Simulation summary

Task: estimate the HSE06 result for NaLiBe$_2$As$_2$ (P$\bar{3}$m1).
Answer: calculated minimum vertical gap between the valence and conduction bands 2.53 eV

Q: What does HSEsol give for Cs$_2$CuSbBr$_6$ (P3m1)?
A: The calculated minimum vertical gap between the valence and conduction bands is 3.13 eV, the D$_{calc}$ is 4.21 g/cc and the energy above the convex hull of competing phases is 54 meV per atom.

Q: What does HSE06 give for Ni2CoO6 (P-31m)?
A: The calculated minimum vertical gap between the valence and conduction bands is 2.22 eV.

Q: What does HSE06 give for SrSiF6 (R-3)?
A: The calculated minimum vertical gap between the valence and conduction bands is 10.10 eV.

Q: What does r2SCAN give for Sr$_2$Fe$_2$OS$_2$F$_2$ (I4/mmm)?
A: The calculated minimum vertical gap between the valence and conduction bands is 0.69 eV.

Task: estimate the HSE06 result for Ag$_2$BaSiS$_4$ (I$\bar{4}$2m).
Answer: calculated minimum vertical gap between the valence and conduction bands 2.50 eV
Experimentally, it has a smallest direct gap of 2.7 eV (powder, diffuse reflectance).

Q: What does HSE06 give for Hg$_3$F$_2$ (Cmce)?
A: The calculated minimum vertical gap between the valence and conduction bands is 2.52 eV.

Task: estimate the HSE06 result for Rb$_2$Zn$_3$SiP$_4$ (C222).
Answer: calculated minimum vertical gap between the valence and conduction bands 1.41 eV

Q: What does HSE06 give for Zr$_3$MoO$_8$ (I$\bar{4}$2m)?
A: The calculated minimum vertical gap between the valence and conduction bands is 3.39 eV.

Task: estimate the HSE06 result for CsCl-type SrTe (Pm-3m).
Answer: calculated minimum vertical gap between the valence and conduction bands 1.06 eV
Experimentally, SrTe (Fm-3m) has a smallest direct gap of 3.6 eV (optical spectroscopy).

Q: What does HSE06 give for Li$_2$CO$_3$ (C2/m)?
A: The calculated minimum vertical gap between the valence and conduction bands is 7.11 eV.
In experiments on Li2CO3 (C2/c), the optical gap is 7.5 eV (roughly, between 7.1 and 7.6 eV by the onset's assumed shape, at 295 K, by reflection electron energy loss spectroscopy).

Task: estimate the HSE06 result for Sr$_6$Lu$_{17}$AgO$_{32}$ (Pm).
Answer: calculated minimum vertical gap between the valence and conduction bands 4.71 eV and D$_{calc}$ 8.82 g/cc

Task: estimate the HSE06 result for BaInO$_2$Cl (P4mm).
Answer: calculated minimum vertical gap between the valence and conduction bands 2.94 eV

Q: What does HSE06 give for BaLaInO$_4$ (P2$_1$)?
A: The calculated minimum vertical gap between the valence and conduction bands is 4.24 eV.

Task: estimate the HSE06 result for ScWF$_6$ (Fm$\bar{3}$m).
Answer: calculated minimum vertical gap between the valence and conduction bands 3.27 eV

Q: What does HSE06 give for Rb2AgAuI6 (C2/m)?
A: The calculated minimum vertical gap between the valence and conduction bands is 1.35 eV.

Q: What does HSE06 give for LiMn4GaAs4 (I-42m)?
A: The calculated minimum vertical gap between the valence and conduction bands is 1.30 eV.

Task: estimate the HSE06 result for ZnW2O6 (P42/mnm).
Answer: calculated minimum vertical gap between the valence and conduction bands 2.26 eV

Task: estimate the HSE06 result for LiBaAs (P$\bar{6}$m2).
Answer: calculated minimum vertical gap between the valence and conduction bands 1.22 eV

Q: What does HSEsol give for Rb$_2$PdCl$_5$ (I4/mmm)?
A: The calculated minimum vertical gap between the valence and conduction bands is 0.81 eV, the D$_{calc}$ is 3.18 g/cc and the energy above the convex hull of competing phases is 19 meV per atom.

Task: estimate the HSE06 result for OsBi$_4$I$_2$ (I4/m).
Answer: calculated minimum vertical gap between the valence and conduction bands 1.15 eV

Q: What does r2SCANh give for SrMgSe$_2$ (R$\bar{3}$m)?
A: The calculated minimum vertical gap between the valence and conduction bands is 3.57 eV, the D$_{calc}$ is 4.44 g/cc and the energy above the convex hull of competing phases is 65 meV per atom.

Q: What does HSE06 give for wolframite-type MnMoO4 (P2/c)?
A: The calculated minimum vertical gap between the valence and conduction bands is 2.94 eV and the D$_{calc}$ is 5.19 g/cc.
As measured, MnMoO4 (monoclinic, C2/m) has a density of 4.05 g/cm³ (298 K).

Q: What does HSE06 give for CsInCl3 (Fm-3m)?
A: The calculated minimum vertical gap between the valence and conduction bands is 2.67 eV.
Experiment gives CsInCl3 (charge-ordered distorted double perovskite, I4/m) an optical gap of 3.0 eV (300 K, optical absorbance).